Calculated properties

When CeS (Fm-3m) is measured, the formation enthalpy is -2.43 eV/atom (298 K, solution calorimetry). We ran DFT (PBE) on rock-salt cerium monosulfide and found that its ΔEf is -2.05 eV atom⁻¹.

We ran PBE+D3 on orthoferrite ytterbium ferrite (space group Pnma) and found that its Yb spin magnetic moment ms is 0.55 Bohr magnetons and its Fe spin magnetic moment ms is 2.49 Bohr magnetons.

In the lab, Ni3TeO6 (R3) shows a formation enthalpy of -1265 kJ/mol (powder, 298 K, transpiration vapour pressure). We ran BEEF-vdW on nickel orthotellurate (Ni₃TeO₆) (space group R3) and found that its ΔEf is -0.82 eV atom⁻¹.

When Tl₂SnS₃ (space group C2/m) is calculated with vdW-DF2, the lattice parameter a is 24.011 Å, the lattice parameter b is 4.053 Å, the c lattice constant is 7.737 Å and the crystallographic angle β is 91.88 deg.

When Cs2CuCl4 (Pnma) is measured, the bulk modulus is 15 GPa. When cesium tetrachlorocuprate (Cs₂CuCl₄) (space group Pnma) is calculated with revPBE+D3, the compression modulus is 11 GPa.

Measurements on Os (P63/mmc) find a shear modulus of 275.2 GPa (single crystal, Hill average of measured single-crystal constants), a Young's modulus of 675.2 GPa (single crystal, Hill average of measured single-crystal constants), a Poisson's ratio of 0.25 (hcp), a C11 of 749.5 GPa (single crystal, 300 K), a C12 of 229.9 GPa (single crystal, 300 K) and a C13 of 217.8 GPa (single crystal, 300 K). We ran SCAN on osmium (Os) (space group P6₃/mmc) and found that its isotropic modulus of rigidity is 301 GPa, its effective isotropic Young modulus Y is 742 GPa, its ν (polycrystalline) is 0.234, its elastic modulus C11 is 843 GPa, its elastic modulus C12 is 259 GPa and its elastic modulus C13 is 261 GPa.

When Bi2Fe4O9 (Pbam) is measured, a = 7.976, b = 8.444, c = 6.006 Å (orthorhombic Pbam, 300 K, neutron powder diffraction, on the paper's own axes). When Bi₂Fe₄O₉ (space group Pbam) is calculated with rVV10, the lattice parameter a is 8.013 Å, the lattice parameter b is 8.577 Å and the c lattice constant is 6.035 Å.

In experiments on FeS2 (Pa-3), the refractive index is 3.07. We ran r²SCAN+D3 on pyrite iron disulfide (space group Pa3̄) (remark: of the electrons alone, at long wavelengths) and found that its index of refraction (n) is 3.89 and its birefringence magnitude is 0.000.